Simulation summary

compound	space group	case	functional	remark	result	lab value
indium tantalum oxide InTaO₄	No. 63	-	r2SCAN	-	effective mass of electrons 0.58 m0	-
Co₂Pt₂CuRu₂ intermetallic	No. 6	-	r2SCAN	-	density of states within about 0.4 eV of the Fermi energy 1.004 states/eV per atom; degree of spin polarisation around EF -10.10 %; largest single-site spin moment (m_max) 2.063 μ_B	-
MnPt₇ intermetallic	No. 139	+2.25% uniaxial strain along [001]	SOGGA11	-	density of states within about 0.4 eV of the Fermi energy 1.128 states/eV per atom; largest single-site spin moment (m_max) 3.846 μ_B	-
icosahedral boron arsenide (B₆As)	-	-	PBEsol	-	calculated VBM–CBM gap 2.6 eV	band gap = 3.47 eV (0 K, photoluminescence at 8-294 K)
lead nickel bismuth fluoride PbNiBiF	No. 129	-	OFR2	-	R(589 nm) 48.46 %; refractive index n (λ = 589 nm) 2.976; absorption index k at 589 nm 2.700; refractive index n (λ = 193 nm) 1.114; absorption index k at 193 nm 1.885	-
mercury bromide HgBr₃	No. 5	-	vdW-DF2	doubtful: it relaxed to a cell whose proportions differ from the given one's by over 8%	formation energy from the elements -0.6 eV per atom	-
C6HI2N3O6	C2	at 1.5 GPa	HSE06+D3	-	V/N 14 Å^3/atom	-
ordered ScAs₀.₅Sb₀.₅	No. 123	-	LDA (VWN)	-	density of states within about 0.2 eV of the Fermi energy 0.151 states/eV per atom; mean magnitude of the group velocity on the Fermi surface 5.784 10⁵ m/s	-
TaPt₂ intermetallic	No. 71	-	r2SCAN	-	formation energy from the elements -0.8 eV per atom	-
RbInAs	C2/m	-	r2SCAN	-	shear sound speed (polycrystalline) 1.282 km s⁻¹; Debye temperature from elastic constants 133.4 K	-
zirconium copper germanide ZrCuGe	No. 139	-	WC	-	calculated VBM–CBM gap 0.0 eV	-
TaTi2Se6	C2/m	-	rVV10	-	V/N 23 Å^3/atom	-
Fe₄RhPd₂Ni intermetallic	No. 123	-	MACE-MPA-0 (machine-learned potential)	-	isotropic shear modulus μ (Hill approximation) 70.11 GPa; E_Hill 184.5 GPa; C11 275.3 GPa; C12 71.39 GPa; C13 145.6 GPa; C33 231.9 GPa	-
Tl2CuMnCl6	C2/m	spins parallel	LDA	-	V/N 21 Å^3/atom	-
TaTi5C2	Pm	-	PBEsol	-	V/N 14 Å^3/atom	-
Ti₁₀ON	No. 2	-	HSE06	-	calculated VBM–CBM gap 0.0 eV	-
C₂N₄O₄Se₃	No. 15	-	rVV10	-	V/N 16 Å^3/atom	-
NbMn₂Ga intermetallic	No. 225	-	BEEF-vdW	-	total magnetic moment per atom 0.5 μ_B/atom	-
ordered Ag₂Si₀.₅Ge₀.₅S₃	No. 1	+2% uniaxial strain along [100]	r2SCAN	-	maximum first-shell S–neighbour separation r_max 2.627 Å; mean strain normal to the load axis -0.666 %	-
UPdSb	P63/mmc	-	LDA	-	total magnetic moment per atom 0.7 μ_B/atom	-
silver nickel vanadium sulfide AgNi₂VS₄	No. 111	-	PBEsol	-	lattice constant a 5.258 Å; unit cell dimension c 5.683 Å; density 4.275 g/cc; ⟨dNN⟩ 2.238 Å; shortest Ni–neighbor distance in the first coordination shell 2.200 Å; maximum first-shell Ni–neighbour separation r_max 2.200 Å	-
Y₃Ni₄Sn₄ intermetallic	No. 71	-	MACE-MPA-0 (machine-learned potential)	-	minimum optical phonon frequency ω_min at the Γ point (imaginary modes negative) 30.37 cm-1	-
Mg₃Cu₄Ga intermetallic	No. 139	-	LDA	-	calculated VBM–CBM gap 0.0 eV	-
InAl4NP4	R3m	-	PET-OMat-S (machine-learned potential)	-	formation energy from the elements -0.5 eV per atom	-